First-principles data

## silicon dioxide (SiO2) (P6_222, hexagonal), (11-20) in-plane biaxial strain of +2%
DFT-PBE results
cell volume per atom: 14 Å³/atom
measured: unstrained SiO2 (P6222): volume 13.23 Å³/atom (diffraction)

## lutetium tantalate (LuTaO4) (P2/c, monoclinic)
PET-MAD-S 1.6 (machine-learned potential) results
remark: doubtful: this method may have relaxed the cell to another structure than the given one
cell volume per atom: 12 Å³/atom
measured: volume 11.92 Å³/atom (diffraction)

## LaGaPb (P6_3/mmc, hexagonal)
DFT-PBEsol results
E_form: -0.5 eV per atom

## HfVTe4, two-dimensional (2D) nanosheet
DFT-PBEsol results
E_form: -0.5 eV per atom

## InGaSb2 (P3m1), -3.6% biaxial strain in the (10-10) plane, other dimensions held
DFT (LDA) results
calculated band-gap energy: 0.0 eV
measured: unstrained Ga0.5In0.5Sb (alloy, F-43m): band gap 0.34 eV

## CoCu (Pmm2, orthorhombic)
DFT-PBE results
total magnetic moment per atom: 0.8 μB/atom

## Ti2ZrWSi4 (Pm, monoclinic)
DFT-PBEsol results
near-Fermi-level density of states (DOS, window half-width ≈ 0.2 eV): 0.542 states/eV per atom

## BN (P63/mmc), started as NiAs type
PET-MAD-S 1.6 (machine-learned potential) results
remark: doubtful: it includes the strain energy of another functional's geometry
structural energy difference relative to the P63/mmc form: 1970 meV/atom

## lithium hydride (LiH) (Fm-3m, cubic), shear strain of +1.8% between the [110] and [001] directions
GW (G0W0 from PBE) results
calculated band-gap energy: 4.8 eV

## SnBiSbS4, two-dimensional (2D) nanosheet
DFT-PBEsol results
remark: doubtful
CBM depth below vacuum: 5.3 eV

## ordered Hf0.5Ti0.5S2 (P2_1/m, monoclinic)
DFT-r2SCAN results
calculated band-gap energy: 1.0 eV

## Al2SiO5 (Cmcm, orthorhombic)
DFT-r2SCAN results
cell volume per atom: 9 Å³/atom
measured: Al2SiO5 (P-1): volume 9.19 Å³/atom (diffraction)

## aluminum nitride (AlN) (P-6m2, hexagonal)
DFT (LDA) results
bulk modulus: 112 GPa
measured: AlN (wurtzite, P63mc): bulk modulus 210.4 GPa (derived from measured elastic constants)

## Al2NP (P3m1, trigonal), +2.4% axial strain along [1-100] at fixed cross-section
PET-OMAD-S (machine-learned potential) results
frequency of the lowest Γ-point optical mode (negative values denote imaginary frequencies): 141.2 cm^-1

## Mn2CoPdGe2 (P-6m2)
MACE-MPA-0 (machine-learned potential) results
VRH shear modulus G: 44.02 GPa
Hill-averaged Young's modulus: 118.8 GPa
C11: 243.3 GPa
C12: 148.5 GPa
C13: 66.31 GPa
C33: 176.7 GPa

## LiBi (P4/mmm, tetragonal), +2.4% uniaxial strain parallel to [100]
MACE-MPA-0 (machine-learned potential) results
strain energy E_s: 2.798 meV/atom
uniaxial stress (tension positive): 1.491 GPa